DFT results

When the (0001) surface plane of CrSi2-type tantalum digermanide (6.7 Å film) is calculated with rVV10, the work function is 4.4 eV. We ran LDA on Sn<sub>2</sub>Au (Fm-3m, No. 225) and found that its lattice constant a is 6.627 Å, its density is 9.915 g/cm³, its mean distance to the nearest neighbour is 2.869 Å and its shortest distance between two atoms is 2.869 Å. As measured, Sn2Au (ε, orthorhombic, Pbca) has a density of 10.07 g/cm³. We ran PBE on LiSbS<sub>2</sub> (P2<sub>1</sub>/m, No. 11) and found that its lattice constant a is 5.608 Å, its lattice constant b is 5.505 Å, its lattice constant c is 5.687 Å, its density is 3.649 g/cm³, its mean distance to the nearest neighbour is 2.525 Å and its β of the conventional cell is 91.51 °. When the (110) surface of tetragonal CrB (I41/amd) (5.1 Å film) is calculated with PBEsol, the density of states within about 0.4 eV of the Fermi level is 0.733 states/eV per atom. We ran PBEsol on Y<sub>2</sub>LaH<sub>6</sub>F<sub>3</sub> (R-3m, No. 166) and found that its shear modulus (Hill average) is 29.48 GPa, its Young's modulus (Hill average) is 77.28 GPa, its highest zone-centre vibration of the computed cell is 1330 cm⁻¹ and its energy of mixing from LaH2F and YH2F in the P6/mmm structure is 6.678 meV/atom. We ran PBE on the (010) surface of NiAl3 (Pnma) (7.4 Å film) and found that its work function is 3.7 eV. We ran PBE on the (001) surface plane of alpha-gallium (11.6 Å film) and found that its work function is 4.1 eV. As measured, Ga (Cmce) has a work function of 4.35 eV (polycrystal, 273 K, photoemission). We ran PBEsol on a thin film exposing the (110) face of BiNa (about 12 Å thick ({100} on the underlying cubic axes), with Cd for the outermost Na) and found that its mean distance to the nearest neighbour is 3.348 Å, its height between the outermost atoms is 9.568 Å and its distance from a replaced site to the nearest atom of the rest of the film is 3.326 Å. We ran LDA on the neutral Va<sub>Si</sub> defect in β-silicon nitride (28-atom cell, N-rich) (remark: doubtful: it includes the strain energy of another functional's geometry) and found that its formation energy is 9.0 eV. We ran PBE0 on AgCu<sub>3</sub>I<sub>4</sub> (P-43m, No. 215) (remark: doubtful: it includes the strain energy of another functional's geometry) and found that its energy of mixing from CuI and AgI in the F-43m structure is 9.114 meV/atom. When CuAu-ordered InGaP2 (P-4m2) is calculated with GFN1-xTB (tight binding), the bulk modulus is 73 GPa. We ran LDA on PtSn<sub>3</sub>Se<sub>8</sub> (C2/m, No. 12) and found that its electron effective mass is 0.33 electron masses. We ran PBEsol on the (100) surface plane of Pd<sub>2</sub>GeSi (Pmn2<sub>1</sub>, No. 31) (6.9 Å film) (remark: doubtful: it includes the strain energy of another functional's geometry) and found that its surface energy is 1.5 J/m². When the N<sub>O</sub> defect (next to 2 Zr) in TiZrBa<sub>2</sub>O<sub>6</sub> (P4mm, No. 99) (1 in 24) is calculated with RPBE, the calculated widest gap near the Fermi level is 1.903 eV and the calculated gap between filled and empty levels is 0.000 eV. In experiments on undoped TiZrBa2O6 (alloy, Pm-3m), the band gap is 3.3 eV (diffuse reflectance). When InAlAsBi (Pmm2, No. 25) is calculated with PET-OMat-S (machine-learned potential), the volume is 31 Å³ per atom. When the (100) surface of MoRuNi (C2/m) (9.3 Å film) is calculated with r2SCAN+rVV10 (remark: doubtful: it includes the strain energy of another functional's geometry), the surface energy is 2.9 J/m². When ZnCd<sub>2</sub>Te<sub>3</sub> (Imm2, No. 44) is calculated with HSE06@PBE, the calculated band gap is 1.5 eV. We ran PBE on spinel Rh<sub>2</sub>MnO<sub>4</sub> (remark: not the ground state) and found that its largest spin moment on one atom is 4.266 μB. We ran PBE on the (11-20) surface of ScZnAlO4 (R3m) (8.0 Å film) and found that its ionization energy is 5.7 eV. When Pt6Ag5Au (I4/mmm) is calculated with PBEsol, the energy of mixing from PtAu and PtAg in the P4/mmm structure is -14.84 meV/atom. We ran WC on the O<sub>F</sub> defect in Sr<sub>2</sub>SbF (P4/mmm, No. 123) (12.5% O) and found that its calculated widest gap near the Fermi level is 0.243 eV and its calculated gap between filled and empty levels is 0.000 eV. When the neutral Va<sub>Ta</sub> defect in NbTaO<sub>5</sub> (Cm, No. 8) (28-atom cell) is calculated with HSE06@PBE (remark: doubtful), the calculated widest gap near the Fermi level is 1.534 eV, the calculated gap between filled and empty levels is 0.957 eV, the net spin moment of the cell is 1 μB and the largest spin moment on one atom is 0.863 μB. When a freestanding sheet of 2H-vanadium disulfide (5 layers) is calculated with PBE+D3(BJ), the cleavage energy is 0.6 J/m². When lutetium oxychloride (P4/nmm, No. 129) is calculated with RPBE, the volume is 20 Å³ per atom.